Computed values

[GGA-PBEsol] tetragonal LuCu4 (#87), on the lattice of LuAg4: density of electronic states g(E) within roughly 0.2 eV on either side of the Fermi level = 0.345 states/eV per atom, elastic tensor component C11 = 23.38 GPa, elastic tensor component C12 = 12.67 GPa, elastic tensor component C13 = 21.80 GPa, elastic tensor component C33 = 5.68 GPa, elastic tensor component C44 = 23.23 GPa
[WC] W3Pt (Pm-3n): density of electronic states g(E) within roughly 0.2 eV on either side of the Fermi level = 0.924 states/eV per atom
[PET-OMat-S (machine-learned potential)] tetragonal RuPt2Ni2Si5 (#99): E_form = -0.29 eV/atom
[r²SCAN] Pt2Si (I4/mmm), +2.4% biaxial strain in the (100) plane: lattice constant c = 6.107 Å, density ρ = 14.72 g/cm3, average nearest-neighbor distance ⟨dNN⟩ = 2.460 Å, min. Si–1NN distance = 2.460 Å, distance from silicon to the furthest atom in its first coordination sphere = 2.520 Å, strain component in the direction normal to (100) = -2.906 %; vs experimental value: unstrained Pt2Si (α, ZrH2 type, I4/mmm): a = 3.933, c = 5.91 Å (at 34 at.% Si), density 15.196 g/cm³ (at 34 at.% Si, X-ray density)
[PET-OMat-S (machine-learned potential)] tetragonal NbVPt2 (#123): minimum optical phonon frequency ω_min at the Γ point (imaginary modes negative) = 41.18 cm-1
[GGA-PBEsol] tetragonal BaYSe2Cl (#123) (remark: without LO-TO splitting): maximum zone-center phonon frequency (no LO-TO splitting) = 348 cm-1
[GGA-PBEsol] tetragonal lutetium arsenate (LuAsO4) (#141): cell volume per atom = 12.7 A^3/atom; vs experimental value: volume 12.53 Å³/atom (diffraction)
[GGA-PBEsol] HfAgF6 (R-3) (remark: doubtful: it relaxed to a cell whose proportions differ from the given one's by over 8%): E_form = -2.67 eV/atom
[r²SCAN] cubic CoAl2 (#225): elastic tensor component C44 = 51.95 GPa, Poisson's ratio (Hill) = 0.310, polycrystalline longitudinal sound velocity = 6.869 km s⁻¹, aggregate shear-wave velocity VS = 3.607 km s⁻¹, elastic-constant Debye temperature TD = 490.3 K
[PET-MAD-S 1.6 (machine-learned potential)] orthorhombic ZrNbHg6 (#38): Hill shear modulus = 18.10 GPa, Young's modulus E in the Hill approximation = 50.91 GPa, Poisson's ratio (Hill) = 0.407, polycrystalline longitudinal sound velocity = 2.879 km s⁻¹, aggregate shear-wave velocity VS = 1.141 km s⁻¹, elastic-constant Debye temperature TD = 140.1 K
[r²SCAN] tetragonal BaAg2As2 (#139), at 2 GPa: density of electronic states g(E) within roughly 0.2 eV on either side of the Fermi level = 0.337 states/eV per atom
[r²SCAN] triclinic Ba8Cu3Pd3Zn2 (#1): density of electronic states g(E) within roughly 0.4 eV on either side of the Fermi level = 0.670 states/eV per atom
[GGA-PBEsol] tetragonal V3Fe4 (#139) (remark: doubtful): unit-cell edge length a = 2.877 Å, lattice constant c = 19.62 Å, density ρ = 7.692 g/cm3, average nearest-neighbor distance ⟨dNN⟩ = 2.445 Å, min. Fe–1NN distance = 2.439 Å, distance from iron to the furthest atom in its first coordination sphere = 2.905 Å
[MACE-MPA-0 (machine-learned potential)] TaZnIn2 (P4/mmm): incompressibility = 114 GPa
[r²SCAN] rhombohedral La2Rh3Cd (#166): density ρ = 9.585 g/cm3, average nearest-neighbor distance ⟨dNN⟩ = 2.785 Å, unit-cell edge length a = 5.788 Å, lattice constant c = 12.52 Å, ⟨d⟩ from the Cd site to its 6 NNs = 2.673 Å
[r²SCAN] hexagonal La2PtSb2 (#194): E_form = -1.42 eV/atom